Computed values

- Mn2GeSe4 [I-42m]: LDA volume 22.2 Å³ per atom [observed: Mn2GeSe4 (Pnma): volume 23.35 Å³/atom (diffraction)]
- Na4GaI5 [C2/m]: PBEsol volume 33.1 Å³ per atom
- Bi2Sb2SeTe5 [Cm]: rev-vdW-DF2 (remark: doubtful: it relaxed to a cell whose proportions differ from the given one's by over 8%) volume 32.7 Å³ per atom
- TiFe5Co3 [Imm2]: EAM (force field) volume 11.9 Å³ per atom